DFT results

* tetragonal ThRu2Si2 in I4/mmm: DFT-PBEsol volume 16.9 Å^3/atom
* rhombohedral ScNb3Ru4 in R-3m: DFT-r2SCAN volume 15.8 Å^3/atom
* hexagonal RaCeN2 in P6_3/mmc: DFT-r2SCAN volume 19.3 Å^3/atom
* Ti6MoGe in R-3m: DFT-r2SCAN volume 16.4 Å^3/atom
* tetragonal niobium oxyphosphate in P4_2/mbc: DFT-r2SCAN volume 14.3 Å^3/atom [expt.: NbO(PO4) (P4/n): volume = 11.97 Å³/atom (diffraction)]
* hexagonal Hf4Al3 in P6/mmm: r2SCAN+rVV10 volume 18.9 Å^3/atom
* tetragonal ZnAu2Cl4 in P4_2/nnm: r2SCAN+rVV10 volume 25.0 Å^3/atom
* YNi3H in P63/mmc: DFT-r2SCAN volume 11.7 Å^3/atom
* triclinic Nb2OCl7 in P-1: r2SCAN+D4 volume 25.2 Å^3/atom
* NaLiF2 in R-3m: DFT-r2SCAN volume 10.0 Å^3/atom
* tetragonal Nb4CoBe in I422: DFT-r2SCAN volume 15.1 Å^3/atom
* Li4BaZn in P-3m1: DFT-r2SCAN volume 26.2 Å^3/atom
* cubic Sm3ZnC in Pm-3m: DFT-r2SCAN volume 25.1 Å^3/atom
* orthorhombic indium telluride chloride in Pnnm: r2SCAN+rVV10 volume 31.8 Å^3/atom
* monoclinic Mg2C2AsN3 in C2: optB86b-vdW volume 19.5 Å^3/atom
* TbAl2Ge2 in P-3m1: DFT-r2SCAN volume 20.7 Å^3/atom [expt.: volume = 20.72 Å³/atom (diffraction)]
* orthorhombic K3AgCl4 in Pmm2: DFT-r2SCAN volume 28.6 Å^3/atom
* tetragonal MgGe2As2 in I4_1/amd: DFT-r2SCAN volume 24.5 Å^3/atom
* tetragonal CsCaPd2H4 in P4/mmm: DFT-r2SCAN volume 14.6 Å^3/atom
* orthorhombic LuBeF5 in Pnma: DFT-r2SCAN volume 17.6 Å^3/atom
* orthorhombic thallium iodide in Cmcm: rev-vdW-DF2 volume 39.0 Å^3/atom [expt.: volume = 38.86 Å³/atom (diffraction)]
* ZrNSe in P-3m1: r2SCAN+rVV10 volume 17.1 Å^3/atom
* ThPaN2 in R-3m: DFT-r2SCAN volume 16.1 Å^3/atom
* tetragonal Zr2TcCd in P4/mmm: DFT-r2SCAN volume 19.8 Å^3/atom